DFT results

CsRbCa<sub>2</sub>P<sub>2</sub> (P4mm) / mBJ+SOC / calculated direct band gap: 2.661 eV
RuPSe (P21/c) / hybrid DFT (HSE06) / calculated direct band gap: 1.505 eV
ZrSSe (P3m1), ε<sub>biax</sub> = +2% in the (0001) plane / HSE12s / calculated direct band gap: 2.019 eV
PbGe<sub>2</sub>F<sub>6</sub> (C2/m) / DD-r2SCANH / calculated direct band gap: 6.182 eV
ε-FeSi (P213) / hybrid DFT (HSE06) / calculated direct band gap: 1.515 eV [experimental value: smallest direct gap = 0.07 eV (cubic FeSi (B20), single crystal, 7 K, spectroscopic ellipsometry)]
MgCdZn2O4 (I-4m2), +3% biaxial strain in the (001) plane, other dimensions held / hybrid DFT (HSE06) / calculated direct band gap: 3.126 eV
Cl6K2LaRb (#146) / hybrid DFT (HSE06) / calculated direct band gap: 6.761 eV
RbBrF<sub>2</sub> (R-3m), ε<sub>biax</sub> = -1.5% in the (0001) plane / r2SCAN+D3(BJ) / calculated direct band gap: 3.451 eV
Ge<sub>2</sub>Sn<sub>4</sub>Se<sub>5</sub>Te (P3m1), ε<sub>biax</sub> = -1% in the (11-20) plane / DFT (LDA) / calculated direct band gap: 0.302 eV
InGa<sub>3</sub>Te<sub>3</sub>Se (P3m1), ε<sub>biax</sub> = -0.75% in the (0001) plane / DSH / calculated direct band gap: 1.735 eV
MgZn<sub>4</sub>S<sub>3</sub>Te<sub>2</sub> (Imm2), at the lattice parameters of CdZn<sub>4</sub>S<sub>3</sub>Te<sub>2</sub> / TASK / calculated direct band gap: 2.511 eV
InAlAsSb (Pmm2) / vdW-DF-C09 / calculated direct band gap: 0.201 eV